DFT-r2SCAN run on Sc3Hf2Si3 (scandium hafnium silicide) (space group Cmcm, No. 63) finished: density = 6.36 g/cm^3, cohesive energy = 5.64 eV per atom, density of states at the Fermi energy = 0.471 per eV per atom
DFT-PBE run on intermetallic ReNi (space group Pmma, No. 51) finished: bulk elastic modulus = 292 GPa
DFT-PBE run on CrNb2O6 (chromium niobium oxide) (space group P4_2/mnm, No. 136) finished: calculated smallest direct gap = 0.34 eV
r2SCAN+rVV10 run on SrAc2Te4 (strontium actinium telluride) (space group C2/m, No. 12) finished: volume = 43.6 A^3/atom
DFT-r2SCAN run on Dy3CoGaS7 (space group P63) finished: volume = 20.3 A^3/atom
DFT-PBE run on epsilon-zirconium dihydride finished: volume = 9.2 A^3/atom; vs lab value: volume = 9.09 Å³/atom (diffraction)
derived from diffusion Monte Carlo on cohesion (with LDA's fixed nodes, against r2SCAN+rVV10) run on α-magnesium chloride finished: reduction in cohesive energy by diffusion Monte Carlo = 0.13 eV per atom
DFT-r2SCAN run on In7GeIrO8 (space group F-43m) finished: density = 7.57 g/cm^3, energy above the lowest-energy combination of other phases = -25 meV per atom, cohesive energy = 4.50 eV per atom
DFT-r2SCAN run on Cu2FeS2Cl (space group I-4m2, No. 119) finished: E_f = -0.57 eV per atom
DFT-HSE06 run on α-sodium hydroxide finished: calculated smallest direct gap = 4.97 eV
DFT-r2SCAN run on NbCrB4 (niobium chromium boride) (space group P6/mmm, No. 191) finished: volume = 8.6 A^3/atom
r2SCAN+rVV10 run on Hg3ReO6 (mercury rhenium oxide) (space group P-1, No. 2) finished: E_f = -1.01 eV per atom
DFT-r2SCAN run on Y3Fe4Ni2Ge3Si3 (space group Imm2, No. 44) finished: volume = 15.9 A^3/atom
HSEsol run on Ba2SbI (space group Fm-3m, No. 225) finished: calculated energy gap = 1.29 eV
DFT-r2SCAN run on Ti2FeNiSb2 (space group R3m) finished: volume = 17.0 A^3/atom
r2SCAN+rVV10 run on Tl2SiCl6 (space group P-3m1) finished: total magnetic moment per atom = 0.00 μ_B/atom
DFT-PBE run on ScAlSi (space group Cmcm) finished: E_f = -0.58 eV per atom
DFT-r2SCAN run on intermetallic Pd3Zn4 (space group P-1, No. 2) finished: density = 9.85 g/cm^3, energy above the lowest-energy combination of other phases = 18 meV per atom, cohesive energy = 3.11 eV per atom, density of states at the Fermi energy = 0.25 per eV per atom
DFT-r2SCAN run on Ca2BiO2(AsO4) (space group Cmc2_1, No. 36) finished: density = 5.20 g/cm^3, cohesive energy = 4.94 eV per atom
DFT-r2SCAN run on intermetallic CoNiBe6 (space group P4/mmm, No. 123) finished: E_f = -0.25 eV per atom
DFT-r2SCAN run on K2HfZr3O9 (potassium hafnium zirconium oxide) (space group P2_1/m, No. 11) finished: density = 4.91 g/cm^3, cohesive energy = 6.70 eV per atom
DFT-PBE run on calcite-type titanium borate finished: maximum local magnetic moment = 0.74 μ_B, spontaneous magnetization = 0.24 T, magnitude of the spin polarization at the Fermi level = 100 %, energy by which FM order is favored over the best competing order = 33 meV per magnetic atom
Boltzmann equation in PET-MAD, on a structure that the potential relaxed and DFT didn't run on KCdAs (potassium cadmium arsenide) (space group P6_3/mmc, No. 194), temperature: 300 finished: orientationally averaged κph at T = 300 K from the BTE with MLIP force constants = 2.13 W/m·K, MLIP-BTE lattice thermal conductivity κL in the best-conducting direction at 300 K = 2.71 W/m·K, lattice contribution to the thermal conductivity at 300 K, minimized over direction (Boltzmann equation, ML interatomic potential) = 0.99 W/m·K, highest-to-lowest directional ratio of lattice thermal conductivity κl at 300 K obtained by solving the BTE with a machine learning potential (MLP) = 2.73, average lattice thermal conductivity without isotope scattering at 300 K from the Boltzmann transport equation with a machine-learned interatomic potential = 2.15 W/m·K, mean ratio of phonon linewidth to phonon frequency at 300 K from the Boltzmann equation with MLIP force constants = 2.8 %
DFT-r2SCAN run on Be16Al2Si2C11 (space group P-3m1) finished: energy above the lowest-energy combination of other phases = 17 meV per atom